1. indium arsenide, at 3 GPa: GGA-PBEsol volume 26.9 Å³/atom; vs measured: InAs (F-43m) at ambient pressure: volume = 27.79 Å³/atom (diffraction)
2. BeCdZnTe3 (P3m1): GGA-PBEsol volume 27.9 Å³/atom
3. hcp silver (P63/mmc), at 4.5 GPa: EAM (force field) volume 16.4 Å³/atom; vs measured: Ag (P63/mmc) at ambient pressure: volume = 17.81 Å³/atom (diffraction)
4. rocksalt silver chloride, started as P21/m: WC volume 20.5 Å³/atom; vs measured: volume = 21.33 Å³/atom (diffraction)
5. rock-salt ScS (Fm-3m): GGA-PBE volume 17.6 Å³/atom; vs measured: volume = 17.23 Å³/atom (diffraction)
6. Li2HCl (P4/mmm): GGA-PBE volume 13.9 Å³/atom
7. ordered Sc0.5Al0.5N (R3m), +0.5% uniaxial strain along [1-100]: SevenNet-0+D3(BJ) (machine-learned potential) volume 12.2 Å³/atom
8. KSnP (P63/mmc): r²SCAN volume 31.6 Å³/atom